DFT results

Crystal & Space group & Case & Method & Remark & Computed VBM–CBM gap [eV] & observed \\
\hline
InAlP2 & P-4m2, #115 & under uniaxial strain of +2.4% in the [001] direction & HSE06@PBE & - & 2.17 & Al0.5In0.5P (alloy, F-43m): smallest direct gap = 2.69 eV (film, 5 K) \\
SrO2 & Cmcm, #63 & - & PBE0@PBE & - & 5.31 & - \\
CuAsTe2 & R-3m, #166 & - & HSE06 hybrid DFT & - & 0.00 & - \\
rutile HfO2 & - & (001) in-plane biaxial strain of +1.2% & HSE06@PBE & - & 5.66 & unstrained HfO2 (phase not stated): band gap = 5.8 eV \\
KCoNiIn9 & P-6m2 & -1.2% biaxial strain in the (10-10) plane & TPSS & - & 0.00 & - \\
Zr3HfO8 & P4/mmm, #123 & at p = 6 GPa & r2SCAN+SOC & - & 3.93 & - \\
zircon-type YAsO4 & - & - & r2SCAN meta-GGA & - & 4.72 & - \\
Cd3S2Se & C2, #5 & - & HSE06@PBE & - & 1.24 & - \\
monoclinic Sr2ZnWO6 & - & (001) biaxial strain, ε∥ = +1.5%, ε⊥ = 0 & WC & - & 3.05 & - \\
PbZrBr6 & - & sheet & HSE06@PBE & - & 4.06 & - \\
CoFe2O4 & Fd-3m & - & LAK & doubtful: the cell isn't fully relaxed & 0.00 & - \\
zinc-blende GaAs & F-43m & -3% biaxial strain in the (001) plane & GW (G0W0@PBEsol) & - & 0.99 & unstrained GaAs (zincblende, F-43m): band gap = 1.4 eV \\
high quartz (SiO2) & - & under uniaxial strain of +0.75% in the [1-100] direction & HSE06 hybrid DFT & - & 7.50 & unstrained SiO2 (phase not stated): band gap = 9.0 eV (300 K) \\
TiSi3O8 & P3m1, #156 & - & HSE06 hybrid DFT & - & 6.05 & - \\
GeSiO4 & Cmmm, #65 & under uniaxial strain of +2% in the [100] direction & DFT (PBEsol) & - & 2.93 & - \\
PtCuAl3 & P3m1, #156 & (0001) in-plane biaxial strain of +1% & AM05 & - & 0.00 & - \\